In3GaO6 (R3) by DFT-HSE06 -> volume per atom 11.8 Å³ per atom
MnSnGeO$_5$ (P$\bar{1}$) by r2SCAN+U -> volume per atom 13.0 Å³ per atom
CaZn$_2$In$_2$ (I4/mmm) by DFT-r2SCAN -> volume per atom 22.3 Å³ per atom
RbBa$_2$GaSe$_4$ (Pnma) by DFT-r2SCAN -> volume per atom 32.0 Å³ per atom
Sc$_3$Sb$_2$Te (P6$_3$/mmc) by r2SCAN+rVV10 -> volume per atom 25.2 Å³ per atom
CaIr2P2 (P3221) by DFT-r2SCAN -> volume per atom 17.8 Å³ per atom; vs lab value: volume 17.74 Å³/atom (diffraction)
Y$_2$TaIr$_2$PtSb$_3$ (I$\bar{4}$m2) by DFT-r2SCAN -> volume per atom 22.1 Å³ per atom
GaN$_3$ (I4/mcm) by DFT-HSE06 -> volume per atom 15.3 Å³ per atom